TaAsCl [R3m] by PBE+D3(BJ) -> unit-cell edge length a 3.104 Å, cell length c 20.82 Å, calculated density 8.357 g/cm3, mean nearest-neighbour distance 2.581 Å, average interlayer distance d 6.940 Å
B₂PN [P4̄m2] by LDA -> bulk modulus B 237 GPa
β-MoGe2 [I4/mmm], W substituting for Mo, under +1% of biaxial strain in the (001) plane, 1 in 9 by PBEsol -> near-Fermi-level density of states (DOS, window half-width ≈ 0.4 eV) 0.251 states/eV per atom
PtPdGeSi [P2₁/m] by PBE -> calculated band-gap energy 0.00 eV
ZnAs [Pbca], (010) facet, slab thickness = 11.0 Å by PW91 -> calculated band-gap energy 0.76 eV [measured: bulk ZnAs (Pbca): band gap 0.9 eV (diffuse reflectance)]
In2GaAs3 [I-4m2], (100) surface, 8.3 Å film by LDA -> ionization potential 5.02 eV
AlRhTa₂O₈ [Imm2] by MACE-MPA-0 (machine-learned potential) -> cell volume per atom 11.1 A^3/atom
PbFCl-type LaOCl, (100) facet, slab thickness = 8.1 Å by PBEsol -> γ_surf 0.71 J m-2
TiTaAlC [P3̄m1] by PET-OMat-S (machine-learned potential) -> cell volume per atom 14.3 A^3/atom
NbMo₂ReS₈ [Pm] by PBE+D3(BJ) -> electron band mass 0.70 mₑ
wurtzite InP [P6₃mc] by GFN1-xTB (tight binding) -> cell volume per atom 26.7 A^3/atom [measured: InP (F-43m): volume 25.03 Å³/atom (diffraction)]
Sr₂ZrTiO₆ [Fm3̄m] by rigid-ion Morse (force field) -> cell volume per atom 13.1 A^3/atom
InScZnO₄ [R3m], (112̄0) facet, slab thickness = 3.4 Å by PBEsol -> γ_surf 0.92 J m-2
YInAlN₃ [P3m1], V_{Al}⁰ center, 24-site supercell by r²SCAN -> total magnetic moment per cell 3 μ_B, highest spin moment of any atom 0.426 μ_B
LaRu₂Al₂B [P4/mmm], Co_{Ru} center, 1/8 substitution by MACE-MPA-0 (machine-learned potential) -> energy of substitution 0.55 eV
In₃AlGa₂P₃As₃ [P31m], (101̄0) facet, slab thickness = 12.3 Å by HSE06@PBE -> calculated band-gap energy 1.60 eV